## alpha-GeSe (Pnma)
HSE06 results
calculated band gap: 1.12 eV
lab value: band gap = 1.2 eV (optical)

## ZrCS (C2/m), (010) surface, 7.2 Å film
GGA-PBE results
calculated band gap: 0.00 eV

## LiAlO2 (P41212), (001) surface, 6.3 Å film
GGA-PBEsol results
calculated band gap: 3.83 eV

## tetragonal PdCs2I6 (#139), (100) surface, slab thickness = 4.6 Å
HSE06@PBE results
calculated band gap: 1.77 eV

## tetragonal HfSiO4 (#141), (110) surface, slab thickness = 4.7 Å
HSE06@PBE results
calculated band gap: 5.70 eV
lab value: bulk HfSiO4 (amorphous): band gap = 6.0 eV

## trigonal ZrHf2C3 (#164), (10-10) surface, slab thickness = 11.3 Å
GGA-PBE results
calculated band gap: 0.00 eV

## monoclinic Cu3InO2 (#3), (100) surface, slab thickness = 13.6 Å
GGA-PBEsol results
calculated band gap: 0.00 eV

## Ni2Au (C2/m), (100) surface, 19.6 Å film
LDA results
calculated band gap: 0.00 eV